Computed values

GeSnO3 (space group Pm-3m) by GGA-PBE (remark: without LO-TO splitting) -> maximum zone-center phonon frequency (no LO-TO splitting) 696 1/cm
ordered Si0.5Ge0.5 (space group Ama2), shear strain of +1.5% between the [001] and [010] directions by GFN1-xTB (tight binding) (remark: without LO-TO splitting) -> maximum zone-center phonon frequency (no LO-TO splitting) 430 1/cm [expt.: Si0.5Ge0.5 (diamond-type random alloy, Fd-3m): highest zone-centre phonon = 490 cm⁻¹ (film, 300 K, Raman scattering)]
rock-salt ZrN (space group Fm-3m), +3% biaxial strain in the (110) plane by SevenNet-l3i5 (machine-learned potential) (remark: without LO-TO splitting) -> maximum zone-center phonon frequency (no LO-TO splitting) 430 1/cm
2H-AlP by PET-OMat-S (machine-learned potential) (remark: without LO-TO splitting) -> maximum zone-center phonon frequency (no LO-TO splitting) 428 1/cm